Calculated properties

1. antifluorite Rb₂S, -3% biaxial strain in the (001) plane: LDA static relative permittivity 5.7
2. ZnMgO₂ (P3m1), -0.8% uniaxial strain along [11-20]: PBE static relative permittivity 7.8
3. AlLaO₃ (Imma): PBEsol static relative permittivity 26.3 [experiment: AlLaO3 (phase not stated): static permittivity = 23]
4. wurtzite GaP, +2.4% uniaxial strain along [11-20]: PBEsol (remark: doubtful) static relative permittivity 12.5 [experiment: unstrained GaP (zincblende, F-43m): static permittivity = 11.1 (300 K)]
5. GaAl4P4As (R3m), at 8 GPa: r²SCAN static relative permittivity 9.6
6. HfZrO4 (P-4m2), +1.2% uniaxial strain along [001]: PBEsol static relative permittivity 63.0 [experiment: Hf0.5Zr0.5O2 (orthorhombic Pca2_1 (ferroelectric), Pca21): static permittivity = 32 (film, 10 nm, 300 K, capacitance-electric field measurement)]
7. Hf₃Si₃N₈ (R3), on the lattice of Hf3Ge3N8: PBEsol static relative permittivity 14.8
8. wurtzite AlP, +2% uniaxial strain along [11-20]: PBEsol static relative permittivity 10.7 [experiment: unstrained AlP (F-43m): static permittivity = 9.8 (300 K)]
9. low cristobalite (SiO₂), +1.5% biaxial strain in the (001) plane, other dimensions held: PBEsol static relative permittivity 4.0 [experiment: unstrained SiO2 (cristobalite, P41212): static permittivity = 3.81 (ceramic, microwave frequency)]
10. TiO2 (P6222), +1% biaxial strain in the (10-10) plane: PBE static relative permittivity 8.7 [experiment: unstrained TiO2 (rutile, P42/mnm): static permittivity = 96 (293 K, at 3 GHz)]
11. wurtzite AlSb (P6₃mc): PBEsol (remark: doubtful) static relative permittivity 13.0 [experiment: AlSb (F-43m): static permittivity = 12.04]
12. AlIn₂N₃ (I-4m2), on the lattice of Ga2AlN3: PBEsol (remark: doubtful) static relative permittivity 9.4
13. SiC (P3m1): PBEsol static relative permittivity 10.5 [experiment: SiC (α, P63mc): static permittivity = 9.7 (static (0 Hz))]
14. TiSiC₂ (P3m1): PBEsol (remark: doubtful) static relative permittivity 23.3
15. antifluorite Na₂S, +1% biaxial strain in the (001) plane: PBE static relative permittivity 7.2 [experiment: unstrained Na2S (Fm-3m): static permittivity = 5]
16. NaCl-type AgCl: LDA static relative permittivity 11.4 [experiment: static permittivity = 11.15 (298 K)]
17. K₃Cl₂Br (P-6m2): PBE static relative permittivity 5.8
18. zircon-type ScPO₄, -0.75% uniaxial strain along [110]: PBEsol static relative permittivity 11.4
19. Zr₂ThO₆ (P-31m): r²SCAN static relative permittivity 25.2
20. TlScS2 (P63/mmc), +2% biaxial strain in the (0001) plane, other dimensions held: PBEsol static relative permittivity 30.7
21. KNaSbNbO6 (F-43m), +1.5% biaxial strain in the (110) plane: PBE static relative permittivity 44.6
22. t-HfO₂: PBEsol (remark: doubtful) static relative permittivity 61.0 [experiment: HfO2 (phase not stated): static permittivity = 25 (gate dielectric)]
23. hexagonal LaBr₃, +2.4% biaxial strain in the (0001) plane: PBEsol static relative permittivity 9.7
24. AlGa₂P₃ (Imm2): PBE static relative permittivity 12.0